Calculated properties

CdHg3Te4 (P-43m); Stillinger-Weber (force field); volume: 33.8 Å³ per atom
WMoS4 (P-6m2), +1% uniaxial strain along [11-20]; PET-OMAD-S+D3(BJ) (machine-learned potential); volume: 16.5 Å³ per atom
Ge2Si (P3m1), -2% uniaxial strain along [11-20]; Tersoff (force field); volume: 21.5 Å³ per atom
ordered MgS0.75Te0.25 (P3m1); DFT (PBEsol) (remark: doubtful); static dielectric constant: 7.4
WS2, sheet, +1% uniaxial strain along a shortest lattice vector, other dimensions held; Stillinger-Weber (force field); energy relative to the unstrained cell: 1.118 meV/atom; uniaxial stress, positive in tension: 1.258 N/m
La6HgInC2 (P4/mmm); AM05; formation energy: -0.29 eV per atom
SnC3 (P-4m2); PET-OMat-S (machine-learned potential); elastic constant C44: 122.4 GPa; Poisson's ratio (Hill average): 0.288; Vickers hardness (empirical estimate): 14.88 GPa; longitudinal speed of sound in a polycrystal: 7.317 km/s; transverse speed of sound in a polycrystal: 3.993 km/s; elastic Debye temperature: 607.6 K
TiHf2NbSi8 (Pmm2); DFT (PBE); volume: 15.5 Å³ per atom
Cd3SSeTe (Imm2), on the lattice of Hg3SSeTe; DFT (PBEsol); calculated band gap: 0.40 eV
Sc2As2SeS3Te2, sheet; DFT (PBEsol) (remark: doubtful); ionization potential: 6.05 eV
TaRuIrCo (Pmmm), -1.5% biaxial strain in the (100) plane; DFT (PBEsol); volume: 13.4 Å³ per atom
PbBr2 (P4_2/mnm); DFT (PBE); static dielectric constant: 23.7 [experimental value: PbBr2 (Pnma): static permittivity = 41.79 (radio-frequency, at wavelength 100 (unit not stated))]
YScGaN3 (P3m1); GW (G0W0@PBE); calculated smallest direct gap: 2.652 eV
ordered MoSe1.5Te0.5 (P3m1), -0.75% biaxial strain in the (0001) plane; GW (G0W0@PBE) (remark: doubtful); calculated smallest direct gap: 1.589 eV [experimental value: MoSe1.5Te0.5 (alloy, P63/mmc): optical gap = 1.42 eV (1 layer, photoluminescence peak)]
YSc2In3N6 (C2/m); DFT (PBE) (remark: doubtful); mean electron effective mass: 0.22 electron masses
Sn2CGe (P-4m2); DFT (PBE); density: 5.944 g/cm³; mean distance to the nearest neighbour: 2.381 Å; lattice constant a: 3.956 Å; lattice constant c: 5.748 Å; mean distance from the Sn site to its 2 nearest neighbours: 2.309 Å
BaPbTi2O6 (P4/mmm); DFT (PBEsol) (remark: doubtful); mean electron effective mass: 0.61 electron masses
Ta3Co3Ge2Si (P-6); MACE-MPA-0 (machine-learned potential) (remark: without LO-TO splitting); highest zone-center phonon frequency: 386 cm⁻¹
ZrPI, two-dimensional structure, +2% biaxial strain in its plane; HSE06@PBE (remark: doubtful); electron affinity: 4.27 eV
WReSe4 (P-6m2); PBE+D3(BJ); density: 9.747 g/cm³; mean distance to the nearest neighbour: 2.529 Å; lattice constant a: 3.258 Å; lattice constant c: 12.71 Å; mean distance from the W site to its 6 nearest neighbours: 2.532 Å
Mg6LuSc (P-6m2); DFT (PBE); volume: 24.0 Å³ per atom
Sn7Si5 (P3m1), at 0.5 GPa; PBE+D2; calculated band gap: 0.00 eV
ordered Sc0.5In0.375Al0.125N (Pm); PBE0; calculated band gap: 2.98 eV
TaVN2 (Pmm2); SevenNet-l3i5 (machine-learned potential) (remark: without LO-TO splitting); highest zone-center phonon frequency: 626 cm⁻¹